crystal & symmetry & system & theory & remark & result & experiment \\
\hline
Ca3Fe2Si3O12 & Ia-3d & - & r²SCANh & - & spin magnetic moment μ$_{S}$ on the iron atom 4.07 μ_B & - \\
tetragonal BaCuFSe & P4/nmm, tetragonal & - & DFT (r2SCAN) & - & volume 20.4 Å³ per atom & - \\
BiTeI & P3m1 & - & PBE0 & - & E$_{f}$ -0.41 eV/atom & formation enthalpy = -82.58 kJ/mol, or -0.2853 eV/atom (298 K, EMF data of Aliev and Babanly 2008) \\
aragonite calcium carbonate & - & - & DFT (LDA) & - & a-axis length 5.520 angstrom; b-axis lattice constant 4.876 angstrom; cell parameter along the c axis 7.820 angstrom & a = 7.15, b = 8.48, c = 4.13 Å (diffraction, on the paper's own axes) \\
K2S & Fm-3m & - & vdW-DF3-opt2 & - & a-axis length 7.339 angstrom & a = 7.406 Å (cubic) \\
dolomite (calcium magnesium dicarbonate) & - & - & AM05 & - & a-axis length 4.823 angstrom; cell parameter along the c axis 16.052 angstrom & a = 4.81, c = 16.01 Å (dolomite) \\
rutile ruthenia & - & - & r²SCAN0 & - & E$_{f}$ -1.30 eV/atom & formation enthalpy = -72.8 kcal/mol (298 K) \\
C15 Zn$_{2}$Zr & Fd$\bar{3}$m, cubic & - & DFT (LDA) & - & E$_{f}$ -0.33 eV/atom & formation enthalpy = -148 kJ/mol, or -0.512 eV/atom (298 K) \\
zinc blende aluminum monophosphide & F$\bar{4}$3m, cubic & - & DFT (r2SCAN) & of the electrons alone, at long wavelengths & refractive index (RI) 2.69 & refractive index = 3 (zincblende, 298 K) \\
paraelectric caesium dihydrogen phosphate & - & - & BEEF-vdW & - & shear modulus (isotropic average) 8.71 GPa; polycrystalline Young's modulus E 22.8 GPa; polycrystalline Poisson's ratio ν 0.308; stiffness matrix element C11 59.9 GPa; stiffness matrix element C12 8.7 GPa; stiffness matrix element C13 9.1 GPa & - \\
NdTe2 & P4/nmm & - & r²SCANh & - & volume 30.9 Å³ per atom & volume = 29.30 Å³/atom (diffraction) \\
gray As & R-3m & - & HSEsol, Reuss's bound, as under hydrostatic pressure & it relaxed far from the starting structure & K$_{0}$ 5 GPa & bulk modulus = 63.1 GPa (298 K) \\
monoclinic Hg$_{3}$S$_{4}$Tl$_{2}$ & C2/c, monoclinic & cell and ions relaxed in r2SCAN+rVV10 & G₀W₀@HSE06 & - & theoretical band gap 2.68 eV & optical gap = 2.05 eV (at an unstated temperature) \\
cubic strontium titanium trioxide & - & - & MACE-MPA-0 (a learned potential that was trained on PBE), at its own relaxed structure and not DFT's & - & E$_{f}$ -3.08 eV/atom & formation enthalpy = -1653 kJ/mol, or -3.427 eV/atom (perovskite, galvanic cell measurements) \\
C15 Al$_{2}$Lu & - & - & r²SCAN0 & - & E$_{f}$ -0.56 eV/atom & - \\
cattierite (cobalt disulphide) & - & - & optB88-vdW & - & net magnetic moment μ 0.33 μB per atom & saturation moment per atom = 0.283 μB (pyrite) \\
hexagonal BIn$_{2}$O$_{12}$P$_{3}$ & P6$_{3}$/m, hexagonal & - & vdW-DF3-opt2 & - & theoretical smallest direct gap 3.98 eV & - \\
Ba3NiSb2O9 & P63mc & - & HSE06+D3 & - & E$_{f}$ -2.27 eV/atom & - \\
monoclinic sodium trihydrogen selenite & P2$_{1}$/c, monoclinic & structure relaxed at the r²SCAN level & HSE06 with spin-orbit coupling & - & theoretical smallest direct gap 5.96 eV & optical gap = 4.95 eV (α, single crystal, 293 K, optical absorption edge) \\
orthorhombic diantimony trisulfide & - & - & r²SCAN0 & - & a-axis length 11.827 angstrom; b-axis lattice constant 3.809 angstrom; cell parameter along the c axis 11.542 angstrom & a = 11.334 Å (powder XRD, on the paper's own axes) \\
orthorhombic strontium bismuth niobium oxide & Cmc2$_{1}$, orthorhombic & - & r²SCAN+rVV10 & - & volume 13.6 Å³ per atom & volume = 13.53 Å³/atom (diffraction) \\
orthorhombic iron(II) orthosilicate & Pnma, orthorhombic & - & r²SCAN+rVV10 & - & volume 10.7 Å³ per atom & volume = 10.96 Å³/atom (296 K, diffraction) \\
rock-salt AgBr & Fm-3m & - & MS2 & - & volume 23.8 Å³ per atom & volume = 24.07 Å³/atom (diffraction) \\
cubic perovskite potassium trifluoromagnesate & - & - & revTPSS & without LO-TO splitting & highest optical phonon frequency at Γ 453 cm-1 & highest zone-centre phonon = 498 cm⁻¹ (cubic perovskite, highest of three infrared-active f1u modes, infrared absorption) \\